Calculated properties

ordered Ge0.5Si0.5O2 (C2) | GLLB-SC | calculated E_g (direct) 7.394 eV
ice XI (H2O) | HSE06@PBE | calculated E_g (direct) 7.561 eV; vs experimental value: H2O (ice, P63/mmc): optical gap 7.4 eV (ultraviolet absorption edge)
MoW2O9 (Cmmm), (001) in-plane biaxial strain of -1.5% | GGA-PBEsol | calculated E_g (direct) 1.081 eV
ZrSi2O6 (C222), under 12 GPa | PBE+rVV10L | calculated E_g (direct) 4.347 eV
MgZn3O4 (P3m1) | GW (G0W0 from PBEsol) | calculated E_g (direct) 2.384 eV; vs experimental value: Mg0.25Zn0.75O (alloy, wurtzite, P63mc): band gap 3.8 eV (film, 300 K, optical absorption)
ZnO (P42/mnm) | GGA-PBE | calculated E_g (direct) 0.749 eV; vs experimental value: ZnO (P63mc): band gap 3.2 eV (300 K)
GaBAsP (R3m), uniaxial strain ∥ [1-100]: -0.75% | r²SCAN+rVV10 | calculated E_g (direct) 1.458 eV
cubic ZrBaO3 (Pm-3m), starting from the Pm-3m structure | GW (G0W0 from PBE) | calculated E_g (direct) 4.789 eV; vs experimental value: smallest direct gap 4.86 eV (cubic perovskite, UV-visible transmittance)
Nb4Pb3Ca3S16 (C2/m) | GGA-PBE | calculated E_g (direct) 1.558 eV
high tridymite (SiO2), under 4 GPa | PBE0@PBE | calculated E_g (direct) 8.032 eV; vs experimental value: SiO2 (P42/mnm) at ambient pressure: optical gap 8.75 eV (single crystal, 290 K, optical absorption threshold)
SrCaZr2O6 (P4/mmm) | LDA | calculated E_g (direct) 3.357 eV
AlP, sheet | LDA | calculated E_g (direct) 2.588 eV
ordered AlAs0.25Sb0.75 (R3m), +3% equibiaxial strain in (0001), other strain components zero | PBE0 | calculated E_g (direct) 1.424 eV
Ba2AlVO6 (Pmm2), on the lattice of Ba2FeVO6 | HSE06 | calculated E_g (direct) 2.317 eV
SnCl4 (P2/c) | HSE06@PBE | calculated E_g (direct) 3.607 eV
PbZrBa2O6 (P4/mmm), uniaxial strain ∥ [001]: +1.5% | PBE0@PBE | calculated E_g (direct) 2.757 eV
PtSn3S7Se (R3m), uniaxial strain ∥ [0001]: +0.5% | PW91 | calculated E_g (direct) 0.815 eV
ordered AlTe0.375Se0.375S0.25 (Pm), using the Ga8Te3Se3S2 cell parameters | PBE+D3(BJ) | calculated E_g (direct) 0.701 eV
ordered Sn0.2Ge0.8Se0.4Te0.6 (I4mm) | HSE06 | calculated E_g (direct) 0.718 eV
ordered Mg0.5Zn0.5GeO3 (R3), uniaxial strain ∥ [0001]: -0.8% | HSE06@PBE | calculated E_g (direct) 4.969 eV
ordered CdS0.25Se0.25Te0.5 (P3m1), (0001) in-plane biaxial strain of +0.75% | r²SCAN+D3(BJ) | calculated E_g (direct) 0.618 eV
AlB2N2P (Cm), uniaxial strain ∥ [001]: -1% | HSE06@PBE | calculated E_g (direct) 2.847 eV
wurtzite AlN, (0001) in-plane biaxial strain of -1.6% | LDA | calculated E_g (direct) 4.732 eV; vs experimental value: unstrained AlN (adamantine, P63mc): band gap 6.2 eV (300 K)
ScLiS2 (R-3m) | PBE+D3(BJ)-ATM | calculated E_g (direct) 2.418 eV